First-principles data

Formula	Space group	System	Method	Remark	Average volume per atom [Å³/atom]	measured
tetragonal CFe₂SnV	P4/mmm	-	r²SCAN	not the ground state	12.5	-
TaCu2Al	P4/mmm	-	PET-OMat-S (machine-learned potential)	-	14.0	-
orthorhombic NiRuSi₃V	Pmm2	-	GGA-PBEsol	-	14.0	-
rhombohedral Cu₈F₆S	R-3	-	PET-MAD-S 1.6+D3(BJ) (machine-learned potential)	doubtful: it relaxed to a cell whose proportions differ from the given one's by over 8%	11.9	-
Ti2ZrSe5Te	P3m1	+3% biaxial strain in the (0001) plane	r²SCAN+rVV10	-	25.3	-
rhombohedral C₅N₄	R3c	-	PBEsol+D3(BJ)	-	13.7	-
trigonal GeS₂	P3₁21	-	GGA-PBEsol	-	22.5	GeS2 (I-42d): volume = 22.88 Å³/atom (diffraction)
C20H20F6O4PS12	P-1	-	r²SCAN+rVV10	-	11.6	volume = 12.20 Å³/atom (293 K, diffraction)
hexagonal Cs₄PRb₂Sb	P-6m2	-	GGA-PBEsol	-	46.5	-
triclinic C₁₈H₁₄O₂Se₂	P-1	-	rVV10	-	10.6	-
trigonal As₂Li₂Th	P-3m1	-	r²SCAN	-	22.4	-
orthorhombic GaIr	Pnma	-	MS0	-	14.5	GaIr (Pm-3m): volume = 13.55 Å³/atom (diffraction)
C10H8Br2Fe	P21	at 1 GPa	HSE06+D3(BJ)	-	10.6	C10H8Br2Fe (P21) at ambient pressure: volume = 11.53 Å³/atom (100 K, diffraction)
cubic CaH₃Li	Pm-3m	-	PBEsol+D3(BJ)	-	8.6	-
Ir6InAl	P4/mmm	-	SG4	-	14.6	-
orthorhombic Cd₂O₄Si	Pbam	-	r²SCAN	-	10.9	-
cubic IrSi₂	Fm-3m	-	BLYP	-	16.5	-
trigonal Co₂Si₆Ti	P-3m1	-	r²SCAN	-	13.9	-
InGa5P2Sb4	P3m1	at 2 GPa	MACE-MPA-0 (machine-learned potential)	-	26.9	-
monoclinic AlHgScSe₂Te₂	C2	-	HSE	-	31.5	-
orthorhombic PtRu₇	Fmm2	+1% [010] uniaxial strain	GFN1-xTB (tight binding)	-	14.6	-
monoclinic HfO₈Si₂Zr	Cm	-	SevenNet-0 (machine-learned potential)	-	12.4	-
Y2Rh4In3	P-3m1	-	GGA-PBEsol	-	18.2	-
MgLi2SiTe4	I-42m	-	GGA-PBEsol	-	29.6	-